Calculated properties

At the PET-OMAD-S (machine-learned potential) level, w-BN (P63mc) (-0.75% biaxial strain in the (0001) plane) (remark: without LO-TO splitting) shows a highest-frequency Γ mode without LO–TO splitting of 1139 cm^-1. In the lab, unstrained BN (hexagonal, AA' stacking, P63/mmc) shows a highest zone-centre phonon of 1366 cm⁻¹ (Raman spectroscopy).

According to GGA-PBE, CSiO4 (F222) has a theoretical density of 2.683 g/cm^3, an average nearest-neighbor distance of 1.458 Å, an a-axis lattice constant of 4.255 Å, a unit-cell edge length b of 8.804 Å, a c-axis length of 13.76 Å and a mean C-site bond distance (CN = 4) of 1.400 Å.

According to MACE-MPA-0 (machine-learned potential), Zr2CrSi6 (C222, orthorhombic) (-3.6% equibiaxial strain in (100), other strain components zero) has an energy difference ΔE with respect to the unstrained lattice of 55.76 meV atom⁻¹ and a half-trace of the in-plane stress tensor (compression negative) of -18.21 GPa.

According to GGA-PBEsol, SrCaPb2O6 (P4/mmm) has a theoretical density of 7.116 g/cm^3, an average nearest-neighbor distance of 2.272 Å, an a-axis lattice constant of 4.207 Å, a c-axis length of 8.413 Å and a mean Pb-site bond distance (CN = 6) of 2.104 Å.

According to r2SCAN+SOC, ThAu2 (P6/mmm) (at 6 GPa) has a mean atomic volume of 21.6 Å^3/atom. As measured, ThAu2 (P6/mmm) at ambient pressure has a volume of 22.06 Å³/atom (diffraction).

At the SCAN level, WZ InP shows a mean atomic volume of 25.5 Å^3/atom. In experiments on InP (F-43m), the volume is 25.03 Å³/atom (diffraction).

At the SevenNet-0 (machine-learned potential) level, TiRu2Al (P4/mmm, tetragonal) ([001] axis strained uniaxially by +1%) shows an energy difference ΔE with respect to the unstrained lattice of 0.568 meV atom⁻¹ and a tension-positive uniaxial stress of 1.333 GPa.

At the GGA-PBE level, RuNiAg2 (R3m, rhombohedral) shows an electronic density of states near the Fermi level (within about 0.2 eV) of 1.033 states/eV per atom and an avg. Fermi velocity v_F of 3.262 10⁵ m/s.